DFT results

Calculations on Nb6PtGa in Pm-3, no. 200 with LDA yield a formation energy of -0.3 eV per atom. With LDA, we obtain for α-Ga4GeO8 (remark: doubtful: it includes the strain energy of another functional's geometry) a formation energy of -2.1 eV per atom. Calculations on Y5LuN6 in C2/m, no. 12 with rev-vdW-DF2 (remark: doubtful: the gap is so narrow that the bands may be crossed or inverted) yield a calculated smallest direct gap of 0.530 eV. Calculations on Sr2Cu2MgO2Se2 in I4/mmm, no. 139 with r2SCAN+D3(BJ)-ATM yield a volume of 17 Å³ per atom. Calculations on MgZn3O4 in I-42m, no. 121 (-0.5% uniaxial deformation along [100]) with GGA-PBEsol yield a volume of 12 Å³ per atom. Calculations on Se (selenium) in C2/m, no. 12 with r2SCAN+D3(BJ) (remark: without LO-TO splitting) yield a highest zone-center phonon frequency of 393 cm⁻¹. When Se (trigonal, P3121) is measured, the highest zone-centre phonon is 237 cm⁻¹ (A1 mode, Raman scattering). With r²SCAN, we obtain for KZrF5 in Immm (-0.5% biaxial strain in the (001) plane) a lattice constant a of 4.167 Å, a lattice constant b of 7.380 Å, a lattice constant c of 9.121 Å, a density of 2.668 g/cm³, a mean distance to the nearest neighbour of 2.083 Å and a shortest distance from Zr to its first shell of neighbours of 1.972 Å. Calculations on trigonal barium disilicide in P-3m1, no. 164 (under biaxial strain of -1.5% in the (0001) plane) with r²SCAN yield a resistivity from phonons at 300 K (in the basal plane) of 27.41 μΩ cm, a resistivity from phonons at 300 K (along c) of 43.34 μΩ cm, an electron-phonon coupling constant λ of 0.329 and an electrons' mean free path at 300 K of 9.559 nm. With optB88-vdW, we obtain for Sr2Ca2Ru4SiGe3 in I4mm, no. 107 a density of states within about 0.4 eV of the Fermi level of 0.441 states/eV per atom. Calculations on YO2 in Amm2 with AM05 yield a volume of 13 Å³ per atom. Experimentally, YO2 (P21/c) has a volume of 17.16 Å³/atom (diffraction). With r²SCAN, we obtain for CaGe in Cmcm, no. 63 a volume of 25 Å³ per atom. With LDA, we obtain for chalcopyrite ZnGeSb2 (under biaxial strain of -3% in the (001) plane) an energy relative to the unstrained cell of 14.48 meV/atom and a mean in-plane stress, positive in tension of -2.955 GPa.